V₇SiO₂₀ [P1]
functional: r²SCANh
density: 3.05 g/cm³
energy above competing phases: 87 meV/atom

Ti₉W₂O₂₄ [P2₁]
functional: r²SCAN+U
formation energy: -3.03 eV per atom

CaRhO₃ [I4/m]
functional: HSE06
calculated band gap: 0.65 eV

SeO₂ [P2₁2₁2₁]
functional: G0W0@r²SCAN (with r²SCAN's spin-orbit coupling added)
calculated least direct gap by G0W0 with spin-orbit coupling: 5.19 eV
calculated excess of the least direct gap over the band gap by G0W0 with spin-orbit coupling: 0.09 eV

Y₃Al₂B₃O₁₂ [Ia3̄d]
functional: r²SCAN
volume: 9.3 Å³ per atom

NaAg3HfTe4 [P-43m]
functional: DD-r²SCANH with spin-orbit coupling
calculated band gap: 2.81 eV

LuNbO₄ [I4₁/amd]
functional: r²SCAN
bulk modulus: 146 GPa

Gd8V7O24 [P-1]
functional: r²SCAN
shear modulus: 83 GPa
Young's modulus: 213 GPa

YInTe2 [R-3m], (0001) surface
functional: r²SCAN
surface energy: 0.14 J/m²

cubic antiperovskite Mg₃SbN, hydrogen interstitial
functional: the study of a defect (r²SCAN+rVV10, against HSE06's band edges)
defect's formation energy in mid-gap, under the growth that favours it: 1.53 eV

LiAg₃PbTiO₆ [C2]
functional: HSE06
calculated band gap: 2.16 eV

ZnBeSe₂ [Pmn2₁]
functional: QSGW with the vertex
band gap by QSGW with the vertex: 4.05 eV
least direct gap by QSGW with the vertex: 4.05 eV

SiAsS [Pnna]
functional: HSE06+D3
calculated band gap: 3.02 eV

CsRbNaFeF₆ [F4̄3m]
functional: r²SCAN+U
volume: 15.9 Å³ per atom

LaYO₃ [R3̄]
functional: HSE06
volume: 16.5 Å³ per atom

Pt8CuAg13Au2 [Cm]
functional: r²SCAN
formation energy: 0.00 eV per atom

TiW₂O₆ [P2₁/c]
functional: r²SCAN
density: 8.77 g/cm³
energy above competing phases: 46 meV/atom
cohesive energy: 6.65 eV/atom

(110)-oriented ordered RhGa₀.₅Al₀.₅ surface [Fm3̄m]
functional: r²SCAN
surface energy: 1.63 J/m²

YCuSi [P63/mmc]
functional: r²SCAN
shear modulus: 61 GPa
Young's modulus: 151 GPa

AgSc(CO3)2 [P63/m]
functional: r²SCAN
volume: 11.6 Å³ per atom

BaSrAlTaO₆ [P4/nmm]
functional: an optimally tuned hybrid with spin-orbit coupling
calculated band gap: 5.85 eV

(001)-oriented Ba₄Zn₂O surface [P4/nmm]
functional: r²SCAN
adsorption energy of whole NH3 in r2SCAN: -0.47 eV

ThZr₂O₆ [P3̄1m]
functional: r²SCAN
volume: 14.3 Å³ per atom

(201)-oriented Be₃ZnGa₄As₄Te₄ surface [P222₁]
functional: r²SCAN+rVV10
surface energy: 0.70 J/m²

Hf₄C₃As [P6₃/mmc]
functional: r²SCAN
density: 12.14 g/cm³
energy above competing phases: -1 meV/atom
cohesive energy: 7.55 eV/atom
states at Fermi level: 0.20 per eV per atom

Sc₂Hf₃C₂N₃ [I4/mmm]
functional: r²SCAN
formation energy: -1.71 eV per atom

Mg₂Cd₃ZnO₆ [C2/m]
functional: HSE06
calculated least direct gap: 2.58 eV
calculated band gap with spin-orbit coupling: 2.27 eV

CuMg11Ni12O24 [C2/m]
functional: r²SCAN+U
volume: 9.2 Å³ per atom

PbCuZn7Co15S32 [R3m]
functional: r²SCAN
density: 4.88 g/cm³
energy above competing phases: 36 meV/atom
cohesive energy: 3.86 eV/atom

Ca16CuTi15O48 [P-1]
functional: r²SCANh
density: 4.12 g/cm³
energy above competing phases: 19 meV/atom

ordered LiSrGa₀.₇₅Al₀.₂₅N₂ [Pm]
functional: an estimate of Ce³⁺'s light (r²SCAN+U ΔSCF and a learned potential's force constants, scaled to measurement)
estimated energy of Ce³⁺'s 5d-4f emission: 2.02 eV

PbZrI₆ [P3̄1c]
functional: r²SCAN+rVV10
bulk modulus: 12 GPa